Calculated properties

Task: estimate the PET-OMat-S (machine-learned potential) result for wurtzite InAs [P63mc] (+0.5% biaxial strain in the (11-20) plane).
Answer: lowest Γ-point phonon frequency excluding acoustic modes (imaginary reported as negative) 41.28 1/cm

Task: estimate the r2SCAN result for Ag3CuIn8 [C222] (-1.6% uniaxial strain along [100]).
Answer: calculated band gap 0.00 eV

Task: estimate the PET-MAD-S 1.6 (machine-learned potential) result for SnGe3Si12 [Cm] (+1.6% biaxial strain in the (100) plane).
Answer: average volume per atom 21.9 Å³/atom

Task: estimate the r2SCAN+D4 result for tetragonal bismuthyl chloride [P4/nmm] (+2% uniaxial strain along [001]).
Answer: calculated band gap 3.02 eV
When unstrained BiOCl (tetragonal, P4/nmm) is measured, the band gap is 3.44 eV (powder, UV-vis diffuse reflectance).

Q: What does HSE06 give for ordered Cd0.5Zn0.5Se0.25S0.25Te0.5 [P3m1] (on the lattice of Hg2Zn2SeSTe2)?
A: The calculated band gap is 1.61 eV.

Q: What does LDA give for a two-dimensional crystal of antimony(III) iodide (+0.8% biaxial strain in its plane)?
A: The lowest Γ-point phonon frequency excluding acoustic modes (imaginary reported as negative) is 29.65 1/cm.

Q: What does SevenNet-l3i5 (machine-learned potential) give for Co8NbW2Ti [P3m1]?
A: The E_form is -0.23 eV per atom.

Task: estimate the PBEsol result for ScHf2Nb [Pmm2] (-3% biaxial strain in the (001) plane, other dimensions held).
Answer: average DOS within approximately ±0.2 eV of the Fermi level 0.974 states/eV per atom, average Fermi velocity 2.890 10⁵ m/s, strain energy per atom 32.47 meV per atom and direction-averaged in-plane stress σip (positive for tension) -8.632 GPa

Task: estimate the HSE06@PBE result for lithium strontium orthosilicate [P3_121] (+1.12% shear strain between [11-20] and [1-100]).
Answer: calculated lowest direct band-gap energy E_dir 6.721 eV

Task: estimate the r2SCAN+rVV10 result for TiZrHfN3 [P3m1] (+0.75% biaxial strain in the (0001) plane).
Answer: average DOS within approximately ±0.2 eV of the Fermi level 0.338 states/eV per atom

Task: estimate the PBE result for a two-dimensional crystal of tungsten disulphide.
Answer: lowest Γ-point phonon frequency excluding acoustic modes (imaginary reported as negative) 289.9 1/cm

Task: estimate the rev-vdW-DF2 result for TaNbP2 [Imm2] (+1.5% biaxial strain in the (001) plane, other dimensions held).
Answer: calculated band gap 0.00 eV